DFT results

Mn2AlB2 MAB phase (Cmmm), Ni substituting for Mn, 1 in 10
functional: PET-OMat-S (machine-learned potential)
substitutional energy: 0.88 eV

GaIn3Sb2As2 (Pmm2)
functional: PBEsol0
remark: doubtful: it includes the strain energy of another functional's geometry
E_mix (ref. GaIn3As4 and GaIn3Sb4, both Pmm2): 19.71 meV/atom

bismuth(III) telluride (R-3m), two-dimensional crystal, 2-layer
functional: MS2
calculated Eg (direct): 0.617 eV
lab value: bulk Bi2Te3 (R-3m): smallest direct gap 0.18 eV

HfNi4As2, thin film exposing the (001) face, ~8 Å thick, indexed on the ordered crystal's axes, outermost Ni replaced by Fe
functional: r2SCAN+rVV10
net spin moment: 0.90 μB per atom

GeSiO4 (Cmmm), tin substitutional on germanium, 1 out of 4
functional: PBE
a-axis length: 6.176 Å
lattice parameter b: 6.297 Å
lattice constant c: 2.844 Å
mean distance between the dopant and its 6 nearest neighbours: 2.021 Å
relative change in mean atomic volume: 3.977 %

CoNiAl2 (Cmcm)
functional: EAM (force field)
compression modulus: 162 GPa

AlGa2PAs2 (Imm2)
functional: PBE
calculated bandgap: 1.07 eV

cubic CsPbBr3 (Pm-3m)
functional: LDA
directional harmonic mean hole mass ⟨1/mh*⟩⁻¹: 0.151 m_e
lab value: CsPbBr3 (Pnma): hole mass 0.24 m_e (single crystal, angle-resolved photoelectron spectroscopy)

rock-salt SrTe (Fm-3m)
functional: PBEsol
a-axis length: 6.614 Å
mass density: 4.940 g/cm3
average nearest-neighbor distance: 3.307 Å
average distance from Te to its 6 nearest neighbors: 3.307 Å
lab value: a = 6.65 Å (rock salt), density 4.83 g/cm³ (rock-salt)

(010)-oriented CdHgZnS3 surface (Cm), 4.1 Å thick film
functional: HSE06@PBE
calculated bandgap: 2.86 eV

In5GaAs6 (Cm)
functional: MACE-MPA-0 (machine-learned potential)
cell volume per atom: 28.7 Å³/atom

MoReS4 (Pmma), two-dimensional crystal, layer count 1
functional: optB88-vdW
density of states within about 0.2 eV of the Fermi energy: 0.575 states/eV per atom